When cubic InMgPt (space group F-43m, no. 216) is calculated with MS-PBEl, the theoretical bandgap is 0.00 eV.

When CsH2N (space group P1) is calculated with DD-RSH-CAM, the theoretical bandgap is 4.91 eV.

When monoclinic Sn3SiGe4 (space group Cm, no. 8) (-1.5% uniaxial deformation along [001]) is calculated with HSE, the theoretical bandgap is 0.00 eV.

When orthorhombic Al2ZrSi (space group Cmcm, no. 63) is calculated with HSE, the theoretical bandgap is 0.00 eV.

We ran r2SCAN+SOC on orthorhombic MgAg2GeS2Te2 (space group Fmm2, no. 42) and found that its theoretical bandgap is 0.19 eV.

When monoclinic Ga2Cd4AgNaSe8 (space group Pm, no. 6) is calculated with LAK, the theoretical bandgap is 1.54 eV.

When In3PO7 (space group R3m) is calculated with GGA-PBEsol, the theoretical bandgap is 2.04 eV.

When orthorhombic Hg2Cd3STe4 (space group Imm2, no. 44) is calculated with HSE, the theoretical bandgap is 0.66 eV.

Experimentally, SnBr2 (Pnma) at ambient pressure has a band gap of 3.4 eV. When monoclinic stannous bromide (SnBr2) (space group C2/m, no. 12) (at p = 4 GPa) is calculated with HSE, the theoretical bandgap is 1.92 eV.

We ran HSE on monoclinic In5P4Sb (space group Cm, no. 8) (+2% uniaxial deformation along [100]) and found that its theoretical bandgap is 0.61 eV.

When monoclinic Al2Si2AsP (space group Cm, no. 8) is calculated with r2SCAN+D3(BJ), the theoretical bandgap is 1.30 eV.

As measured, unstrained MnCdTe2 (alloy, F-43m) has a band gap of 2.1 eV (293 K, optical absorption edge). When orthorhombic MnCdTe2 (space group Pmm2, no. 25) (keeping the CdZnTe2 lattice) is calculated with HSE, the theoretical bandgap is 1.72 eV.

We ran PBEsol+DMFT on tetragonal vanadium diantimonide (VSb2) (space group I4/mcm, no. 140) (keeping the FeSb2 lattice) and found that its theoretical bandgap is 0.00 eV.

We ran HISS on ScLa2Al2 (space group Cmmm) and found that its theoretical bandgap is 0.00 eV.

We ran B3LYP on CsBe4P2As (space group P4/mmm) and found that its theoretical bandgap is 1.74 eV.

Experiment gives unstrained BS (rhombohedral layered r-BS, R-3m) a band gap of 3.1 eV (powder, 300 K, UV-visible absorption spectroscopy). When trigonal boron monosulfide (BS) (space group P-3m1, no. 164) (keeping the BSe lattice) is calculated with CAM-B3LYP, the theoretical bandgap is 5.91 eV.